When RhTeS2 (C2/m, monoclinic) ((001)-plane biaxial strain: +1.6%) is calculated with r2SCAN+SOC, the calculated band gap Eg is 0.0 eV.

When Ga2Se2Te (Immm, orthorhombic) (same cell size and shape as Sc2Se2Te) is calculated with HISS, the calculated band gap Eg is 0.0 eV.

When Sr2PtPd (Fm-3m) is calculated with LDA, the calculated band gap Eg is 0.0 eV.

When KY2F7 (Cmmm, orthorhombic) is calculated with HSE06, the calculated band gap Eg is 8.7 eV.

We ran PBEsol on AlScCu2O2Te2 (P4mm, tetragonal) and found that its calculated band gap Eg is 0.0 eV.

We ran HSE06 on TiZrC (R-3m, rhombohedral) and found that its calculated band gap Eg is 0.0 eV.

When MgAs2 (I4122, tetragonal) is calculated with DSH, the calculated band gap Eg is 1.5 eV.

When Al3BP4 (P-4m2, tetragonal) (same cell size and shape as Ga3BP4) is calculated with r2SCAN0, the calculated band gap Eg is 2.5 eV.

When CdH4O2Br2 (C2/m, monoclinic) (same cell size and shape as MgH4O2Br2) is calculated with evGW@r2SCAN, the calculated band gap Eg is 6.7 eV.

We ran PBEsol on ordered In0.2Ga0.8P (Imm2, orthorhombic) and found that its calculated band gap Eg is 1.4 eV.

We ran HSE06@PBE on K2PtCl4 (P4/mmm, tetragonal) and found that its calculated band gap Eg is 3.2 eV.

We ran BEEF-vdW on ordered SnSe0.5S0.5 (I41/amd, tetragonal) and found that its calculated band gap Eg is 0.0 eV.

We ran HSE06 on ordered Mg0.5Cd0.25Zn0.25S (P-42m, tetragonal) and found that its calculated band gap Eg is 3.4 eV.

We ran DD-r2SCANH on CaMgAsCl (R-3m, rhombohedral) (at p = 3 GPa) and found that its calculated band gap Eg is 3.4 eV.

We ran HSE06 on delafossite AgAlO2 (R-3m, rhombohedral) and found that its calculated band gap Eg is 2.9 eV. Experimentally, it has an optical gap of 3.6 eV (powder, diffuse reflectance).

When BaHfAu2Ga2 (P-6m2, hexagonal) is calculated with HSE03, the calculated band gap Eg is 0.0 eV.